DFT results

* trigonal BaTiP2S8 [P-3], under biaxial strain of +1.5% in the (0001) plane: r²SCAN cell parameter a 6.054 Å, lattice constant c 8.560 Å, crystal density 3.077 g/cc, avg. NN distance rNN 2.198 Å, shortest Ba–neighbor distance in the first coordination shell 3.477 Å, longest Ba–X distance (X = first-shell neighbor) 3.506 Å
* Eu3CaMg2 [P4/mmm]: GGA-PBEsol cell parameter a 3.907 Å, lattice constant c 13.27 Å, crystal density 4.464 g/cc, avg. NN distance rNN 3.476 Å, mean interatomic distance between europium and its 8 nearest neighbouring atoms 3.547 Å
* trigonal BeCd2Te3 [P3m1]: r²SCAN cell parameter a 4.413 Å, lattice constant c 22.02 Å, crystal density 5.515 g/cc, avg. NN distance rNN 2.644 Å, shortest Cd–neighbor distance in the first coordination shell 2.787 Å, longest Cd–X distance (X = first-shell neighbor) 2.815 Å
* layered hexagonal MgMoN2: r²SCAN cell parameter a 2.911 Å, lattice constant c 10.52 Å, crystal density 6.379 g/cc, avg. NN distance rNN 2.127 Å; vs measured: a = 2.924 Å (powder XRD)
* trigonal WSTe [P-3m1], under biaxial strain of +2.4% in the (0001) plane: r2SCAN+D3(BJ) cell parameter a 3.425 Å, lattice constant c 13.19 Å, crystal density 8.518 g/cc, avg. NN distance rNN 2.539 Å, shortest Te–neighbor distance in the first coordination shell 2.717 Å, longest Te–X distance (X = first-shell neighbor) 2.717 Å
* tetragonal AgHg2GaTe4 [I-42m], under biaxial strain of +1.2% in the (001) plane: r²SCAN cell parameter a 6.541 Å, lattice constant c 12.45 Å, crystal density 6.793 g/cc, avg. NN distance rNN 2.720 Å, shortest Te–neighbor distance in the first coordination shell 2.650 Å, longest Te–X distance (X = first-shell neighbor) 2.847 Å
* orthorhombic V2W2CN3 [Pmm2]: r²SCAN cell parameter a 2.760 Å, b 2.835 Å, lattice constant c 9.724 Å, crystal density 11.43 g/cc, avg. NN distance rNN 2.114 Å
* monoclinic In4AlGaP2As4 [Cm], under biaxial strain of +1.5% in the (001) plane: HSE06 cell parameter a 22.02 Å, b 4.232 Å, lattice constant c 7.182 Å, crystal density 4.841 g/cc, avg. NN distance rNN 2.527 Å, shortest As–neighbor distance in the first coordination shell 2.471 Å